compound, space group, system, expt., functional, remark, result
Lu2S2Te, No. 164, -, -, DFT-PBEsol, -, static dielectric constant 18
MoAl4, No. 87, -, MoAl4 (Cm): density 4.287 g/cm³ (X-ray), DFT-r2SCAN, -, density 4.500 g/cm³; mean distance to the nearest neighbour 2.662 Å; lattice constant a 6.551 Å; lattice constant c 3.506 Å; mean distance from the Mo site to its 12 nearest neighbours 2.773 Å
RbNa2AgO2, No. 58, -, -, DFT (LDA), -, formation energy -1.2 eV per atom
Ta6VCr2Co3, No. 71, -, -, AM05, doubtful: it includes the strain energy of another functional's geometry, formation energy -0.1 eV per atom
Sn2Ge2Se3Te, No. 6, -, -, TASK, -, hole mass (harmonic mean over directions) 0.453 m_e
SnSb, No. 160, lattice fixed to that of BiSb, -, DFT-PBEsol, -, density of states within about 0.2 eV of the Fermi level 0.542 states/eV per atom; mean Fermi velocity 10.97 10⁵ m/s
Fr2PIBr4, I4mm, -, -, PET-MAD-S 1.6 (machine-learned potential), -, shear modulus (Hill average) 5.88 GPa; Young's modulus (Hill average) 15.38 GPa; elastic constant C11 18.20 GPa; elastic constant C12 9.13 GPa; elastic constant C13 11.79 GPa; elastic constant C33 18.39 GPa
KAgCdSeS, No. 2, -, -, DFT-r2SCAN, -, density 4.432 g/cm³; mean distance to the nearest neighbour 2.609 Å; lattice constant a 5.650 Å; lattice constant b 6.993 Å; lattice constant c 7.266 Å; mean distance from Se to its 3 nearest neighbours 2.635 Å
CsRb2KH4, No. 123, -, -, N12, -, volume 27 Å³ per atom
tetragonal SiS2, No. 122, -, -, DFT-PBEsol, -, computed smallest direct gap 3.006 eV
Pb2MgN6C6O6, No. 148, lattice fixed to that of Ba2MgN6C6O6, -, HSE06+BSE, -, binding energy of the lowest direct exciton 0.758 eV; energy of the lowest bright exciton 4.340 eV; refractive index at 589 nm with excitons 2.280
Gd2Si2O7, C2/m, +0.75% biaxial strain in the (100) plane, unstrained Gd2Si2O7 (P-1): volume 12.29 Å³/atom (diffraction), rigid-ion Morse (force field), -, volume 14 Å³ per atom
Au2CdSiSe2Te2, C2, -, -, DFT-PBEsol, -, density 7.553 g/cm³; mean distance to the nearest neighbour 2.492 Å; lattice constant a 12.55 Å; lattice constant b 6.000 Å; lattice constant c 6.254 Å; β of the conventional cell 117.8 °
CdZn4Se4Te, R3m, +0.8% biaxial strain in the (11-20) plane, -, SevenNet-l3i5 (machine-learned potential), -, "energy relative to the unstrained cell 0.896 meV/atom; mean in-plane stress, positive in tension 0.692 GPa"
LN-type ZnTiO3, -, -, -, MACE-MPA-0 (machine-learned potential), -, volume 11 Å³ per atom
Cu2Ga2S3Se, No. 160, -, -, r²SCAN+D3(BJ), -, density of states within about 0.2 eV of the Fermi level 0.541 states/eV per atom